Ge2BiSbTe5 (Cm) (+1.6% biaxial strain in the (001) plane) was studied in DFT (PBEsol), where its total energy per atom referenced to zero strain equals 4.398 meV atom⁻¹ and its mean biaxial stress (tension positive) equals 1.459 GPa.
CuAl5S8 (F-43m) was studied in PBE+D4, where its min. optical phonon freq. at Γ (imag. as negative) equals 123.6 1/cm.
As2CoCuSi2 (R3m, #160) was studied in SevenNet-l3i5 (machine-learned potential) (remark: without LO-TO splitting), where its highest Γ-point phonon frequency equals 376 1/cm.
CdS6Zn5 (Cm, #8) (+2.4% equibiaxial strain in (100), other strain components zero) was studied in DFT (PBE), where its average distance from each atom to its closest neighbor equals 2.401 Å, its smallest first-neighbour distance of sulfur equals 2.358 Å and its maximum first-shell S–neighbour separation r_max equals 2.582 Å.
BaSrZrNbO6 (F-43m) was studied in SevenNet-0 (machine-learned potential), where its mean atomic volume equals 14.5 Å³ per atom.
Within PBE+U, F12Ni3PbRb2 (R-3m, #166) is found to have a magnetization M of 0.11 μ_B/atom.
Within MACE-MPA-0 (machine-learned potential), C4Ge2PbSi5 (R3, #146) is found to have a min. optical phonon freq. at Γ (imag. as negative) of 49.67 1/cm.
La-123 (Ba2LaCu3O7) (Pmmm, #47) (+1% (001) biaxial strain) was studied in DFT (r2SCAN), where its mean atomic volume equals 13.9 Å³ per atom.
A sheet of HfMoTe4 (+1.6% biaxial strain in its plane) was studied in DFT (PBEsol), where its total energy per atom referenced to zero strain equals 4.461 meV atom⁻¹ and its mean normal membrane stress (tension positive) equals 1.212 N/m.
FeLi2MnO4 (P2, #3) (-1.5% equibiaxial strain in (001), other strain components zero) was studied in DFT (PBE), where its average distance from each atom to its closest neighbor equals 1.976 Å and its smallest first-neighbour distance of oxygen equals 1.904 Å.
Within DFT (PBE), palladium (Pd) (Fm-3m, #225) (remark: doubtful) is found to have an elastic stiffness constant C11 of 200.3 GPa, an elastic stiffness constant C12 of 151.7 GPa, a Poisson's ratio (Hill) of 0.381 and an aggregate compressional wave velocity VP of 4.421 km/s. In the lab, it shows a C11 of 227.1 GPa (fcc, 298 K), a C12 of 176 GPa (fcc, 298 K), a Poisson's ratio of 0.394 (fcc) and a longitudinal speed of sound of 4.599 km/s (298 K, quasi-isotropic).
PZT 50/50 (Pb2ZrTiO6) (P4mm, #99) was studied in PW91 (remark: doubtful: it includes the strain energy of another functional's geometry), where its energy relative to the I4mm phase equals -10.50 meV atom⁻¹.
Fe2PdPt (P4mm, #99) was studied in PET-OMat-S (machine-learned potential), where its Voigt–Reuss–Hill shear modulus equals 35.64 GPa, its VRH-averaged elastic modulus E equals 99.81 GPa, its elastic stiffness constant C11 equals 241.0 GPa, its elastic stiffness constant C12 equals 88.62 GPa, its elastic stiffness constant C13 equals 170.4 GPa and its elastic stiffness constant C33 equals 194.5 GPa.
Within DFT (PBE), CsCl-type AuMg (+1.2% [001] uniaxial strain) is found to have a mean atomic volume of 18.1 Å³ per atom. As measured, unstrained AuMg (Pm-3m) has a volume of 17.48 Å³/atom (diffraction).
BPbSc3 (Pm-3m, #221) (+4.5% [110]/[001] shear strain) was studied in DFT (PBE), where its density of states within about 0.2 eV of the Fermi energy equals 0.280 states/eV per atom, its total energy per atom referenced to zero strain equals 7.645 meV atom⁻¹ and its shearing stress equals 2.643 GPa.
FePd3 (P4/mmm, #123) was studied in DFT (PBE) (remark: not the ground state), where its magnetization M equals 0.98 μ_B/atom. In the lab, FePd3 (Cu3Au type, Pm-3m) shows a saturation moment per atom of 1.1 μB (polycrystal, atomically ordered, extrapolated to 0 K, magnetisation).